r²SCAN run on hexagonal Al3IrMg2 (#194) finished: theoretical density = 5.36 g/cm³, energy above the convex hull of competing phases = 12 meV per atom, cohesive energy of the solid = 4.04 eV atom⁻¹, electronic DOS g(EF) = 0.41 per eV per atom
r²SCAN run on tetragonal NdSbSc (#139) finished: E_f = -1.02 eV atom⁻¹
r²SCAN run on trigonal CNPt2V4 (#164) finished: shear modulus μ = 123 GPa, Young's modulus of elasticity = 318 GPa
HSE06 run on orthorhombic Be2MgSe3 (#36) finished: calculated direct gap Eg^dir = 4.47 eV, calculated band gap in the presence of spin-orbit coupling = 4.23 eV
r²SCANh run on monoclinic In15IrS8Se16 (#8) finished: E_f = -0.63 eV atom⁻¹
r²SCAN run on rhombohedral Ca8F48NiPt7 (#148) finished: E_f = -2.60 eV atom⁻¹
r²SCAN+rVV10 run on hexagonal Ta2Te3 (#194), no spin finished: volume = 24.9 A^3/atom [experiment: Ta2Te3 (C2/m): volume = 25.83 Å³/atom (diffraction)]
r²SCAN run on orthorhombic BiInO3 (bismuth indate) (#33) finished: calculated energy gap = 3.46 eV
r²SCAN+rVV10 run on CaAl2S4 (P-3m1) finished: E_f = -1.53 eV atom⁻¹
HSEsol run on orthorhombic AsCl4Cs10S8Ta (#44) finished: magnetic moment per atom = 0.00 Bohr magnetons per atom
r²SCAN+rVV10 run on orthorhombic InMoO4 (#65) finished: volume = 11.9 A^3/atom
G0W0@r²SCAN (with r²SCAN's spin-orbit coupling added) run on Bi2Te2O5(TeO3)2 (P21/c) finished: calculated direct QP gap (G₀W₀+SOC) = 4.22 eV, calculated difference between the direct and fundamental band gaps (G0W0+SOC) = 0.00 eV
r²SCAN+U run on monoclinic O5Ti2V (#15), (10-1)-oriented surface (remark: with the NH3 split) finished: cation-site NH3 adsorption energy = -2.05 eV
r²SCAN+rVV10 run on orthorhombic SeTe2Zn3 (#44) finished: shear modulus μ = 27 GPa, Young's modulus of elasticity = 69 GPa
r²SCAN+rVV10 run on SbTe (Fm-3m) finished: incompressibility = 58 GPa
GGA-PBEsol run on hexagonal GeHf2N (#194) finished: E_f = -1.23 eV atom⁻¹